Crystal, Symmetry, System, Method, Result, experiment
TlSe-type TlInS2, -, -, PBEsol, c13 17.53 GPa; c33 97.86 GPa; c44 11.28 GPa; ν_VRH 0.299; longitudinal sound velocity vl (polycrystalline) 2.876 km s⁻¹; polycrystalline transverse sound velocity 1.539 km s⁻¹, -
PdNiSn2, P-3m1, -, PBEsol, c13 96.80 GPa; c33 199.0 GPa; c44 75.77 GPa; orientationally averaged unscreened plasma frequency 6.883 eV; intraband plasma frequency ωp (E ∥ ab) 7.734 eV; unscreened plasma frequency along c 4.742 eV, -
rhombohedral ZrTaGe2, R-3m, -, PBE, c13 109.8 GPa; c33 168.2 GPa; c44 102.9 GPa; ν_VRH 0.304; longitudinal sound velocity vl (polycrystalline) 4.812 km s⁻¹; polycrystalline transverse sound velocity 2.554 km s⁻¹, -
tetragonal NiCuAl2, P4/mmm, -, r2SCAN, c13 131.8 GPa; c33 196.2 GPa; c44 125.4 GPa; ν_VRH 0.289; longitudinal sound velocity vl (polycrystalline) 6.576 km s⁻¹; polycrystalline transverse sound velocity 3.581 km s⁻¹, -
trigonal RuAgCu2, P3m1, -, r2SCAN, c13 101.8 GPa; c33 261.8 GPa; c44 41.43 GPa; orientationally averaged unscreened plasma frequency 6.306 eV; intraband plasma frequency ωp (E ∥ ab) 6.849 eV; unscreened plasma frequency along c 5.049 eV, -
ScB2, P6/mmm, on the lattice of YB2, PBEsol, c13 -5.60 GPa; c33 210.2 GPa; c44 102.2 GPa; ν_VRH 0.028; longitudinal sound velocity vl (polycrystalline) 9.139 km s⁻¹; polycrystalline transverse sound velocity 6.369 km s⁻¹, -
wurtzite BP, P63mc, at 2 GPa, PBEsol, c13 32.71 GPa; c33 479.0 GPa; c44 135.0 GPa; ν_VRH 0.143; longitudinal sound velocity vl (polycrystalline) 11.46 km s⁻¹; polycrystalline transverse sound velocity 7.394 km s⁻¹, BP (F-43m) at ambient pressure: Poisson's ratio = 0.19
tetragonal MoCoRhCu, I-4m2, -, PBEsol, c13 202.1 GPa; c33 343.9 GPa; c44 131.6 GPa; orientationally averaged unscreened plasma frequency 4.576 eV; intraband plasma frequency ωp (E ∥ ab) 5.128 eV; unscreened plasma frequency along c 3.198 eV, -
WNb3, P4/mmm, -, PW91, c13 152.6 GPa; c33 289.2 GPa; c44 28.26 GPa; ν_VRH 0.409; longitudinal sound velocity vl (polycrystalline) 4.828 km s⁻¹; polycrystalline transverse sound velocity 1.891 km s⁻¹, -
tetragonal RbO2, I4/mmm, -, PBEsol, c13 4.80 GPa; c33 82.75 GPa; c44 0.86 GPa; ν_VRH 0.368, -
wurtzite CdSe, P63mc, at 2 GPa, PBEsol, c13 47.98 GPa; c33 90.76 GPa; c44 11.37 GPa; ν_VRH 0.400; longitudinal sound velocity vl (polycrystalline) 3.680 km s⁻¹; polycrystalline transverse sound velocity 1.504 km s⁻¹, "CdSe (P63mc): C13 = 39.3 GPa (at room temperature, on a single crystal); CdSe (P63mc) at ambient pressure: C44 = 13.15 GPa (single crystal, 298 K), Poisson's ratio = 0.37, longitudinal speed of sound = 3.63 km/s, transverse speed of sound = 1.59 km/s; CdSe (hexagonal, P63mc) at ambient pressure: C33 = 81.7 GPa (298 K, ultrasound)"
wurtzite ZnS, P63mc, at 2.5 GPa, PBEsol, c13 57.55 GPa; c33 161.3 GPa; c44 27.61 GPa; ν_VRH 0.335; longitudinal sound velocity vl (polycrystalline) 5.568 km s⁻¹; polycrystalline transverse sound velocity 2.776 km s⁻¹, "ZnS (P63mc) at ambient pressure: C13 = 50.9 GPa, C33 = 140 GPa (single crystal, ultrasonic), C44 = 28.6 GPa, Poisson's ratio = 0.31 (single crystal); ZnS (sphalerite, F-43m) at ambient pressure: transverse speed of sound = 2.56 km/s (mean value for mineral); ZnS (β, F-43m) at ambient pressure: longitudinal speed of sound = 5.51 km/s"
tetragonal RhIrAl2, P4/mmm, -, PBEsol, c13 180.4 GPa; c33 327.9 GPa; c44 129.4 GPa; ν_VRH 0.300; longitudinal sound velocity vl (polycrystalline) 5.828 km s⁻¹; polycrystalline transverse sound velocity 3.112 km s⁻¹, -
beta-Li3N, P63/mmc, -, PBEsol, c13 16.87 GPa; c33 183.3 GPa; c44 43.80 GPa; ν_VRH 0.217; longitudinal sound velocity vl (polycrystalline) 8.849 km s⁻¹; polycrystalline transverse sound velocity 5.317 km s⁻¹, -
hcp Re, P63/mmc, at 4 GPa, PBEsol, c13 256.0 GPa; c33 741.1 GPa; c44 176.4 GPa; ν_VRH 0.303; longitudinal sound velocity vl (polycrystalline) 5.601 km s⁻¹; polycrystalline transverse sound velocity 2.978 km s⁻¹, "Re (P63/mmc) at ambient pressure: Poisson's ratio = 0.26 (polycrystal, 298 K), longitudinal speed of sound = 5.36 km/s (298 K); Re (hcp, P63/mmc) at ambient pressure: C44 = 168.5 GPa (single crystal, lowest temperature with data), transverse speed of sound = 2930 m/s; Re (hexagonal, P63/mmc) at ambient pressure: C13 = 195.9 GPa (single crystal, 293 K, ultrasonic), C33 = 683.5 GPa (single crystal, 298 K)"
tetragonal ScInN2, P-4m2, -, LDA, c13 130.4 GPa; c33 175.4 GPa; c44 61.47 GPa; ν_VRH 0.363; longitudinal sound velocity vl (polycrystalline) 6.266 km s⁻¹; polycrystalline transverse sound velocity 2.907 km s⁻¹, -
hexagonal ScSe, P63/mmc, -, r2SCAN, c13 72.64 GPa; c33 157.3 GPa; c44 75.93 GPa; ν_VRH 0.248; longitudinal sound velocity vl (polycrystalline) 5.606 km s⁻¹; polycrystalline transverse sound velocity 3.245 km s⁻¹, -
Os, P63/mmc, -, PBEsol, c13 250.1 GPa; c33 891.8 GPa; c44 272.5 GPa; ν_VRH 0.239; longitudinal sound velocity vl (polycrystalline) 6.000 km s⁻¹; polycrystalline transverse sound velocity 3.512 km s⁻¹, "C13 = 217.8 GPa (single crystal, 300 K), C33 = 819.9 GPa (single crystal, 300 K), C44 = 270 GPa (single crystal), Poisson's ratio = 0.25 (hcp), longitudinal speed of sound = 5750 m/s, or 5.75 km/s (polycrystal, 293 K), transverse speed of sound = 3340 m/s (hcp)"
rhombohedral B2AsSb, R3m, uniaxial strain ε = +0.75% along [0001], PBEsol, "c13 35.71 GPa; c33 280.1 GPa; c44 90.56 GPa; E_strained − E_unstrained 0.755 meV per atom; uniaxial stress (+ tensile, − compressive) 2.056 GPa; ν_VRH 0.163", -
tetragonal InGa2AlAs4, P-4m2, -, PBEsol, c13 49.49 GPa; c33 100.5 GPa; c44 47.09 GPa; ν_VRH 0.265; empirically estimated Vickers hardness 5.577 GPa; longitudinal sound velocity vl (polycrystalline) 4.803 km s⁻¹, -
rhombohedral KScTe2, R-3m, -, LAK, c13 18.64 GPa; c33 55.23 GPa; c44 23.08 GPa; ν_VRH 0.230; longitudinal sound velocity vl (polycrystalline) 3.852 km s⁻¹; polycrystalline transverse sound velocity 2.281 km s⁻¹, -
tetragonal MgZn2SSe2, I-4m2, -, PBEsol, c13 52.37 GPa; c33 85.42 GPa; c44 28.72 GPa; ν_VRH 0.336; longitudinal sound velocity vl (polycrystalline) 4.683 km s⁻¹; polycrystalline transverse sound velocity 2.330 km s⁻¹, -
TaWN, P3m1, -, PBEsol, c13 289.1 GPa; c33 452.3 GPa; c44 110.5 GPa; orientationally averaged unscreened plasma frequency 7.284 eV; intraband plasma frequency ωp (E ∥ ab) 6.874 eV; unscreened plasma frequency along c 8.041 eV, -
RhAl, P63/mmc, -, PBEsol, c13 153.9 GPa; c33 361.4 GPa; c44 61.98 GPa; ν_VRH 0.325; longitudinal sound velocity vl (polycrystalline) 6.078 km s⁻¹; polycrystalline transverse sound velocity 3.097 km s⁻¹, -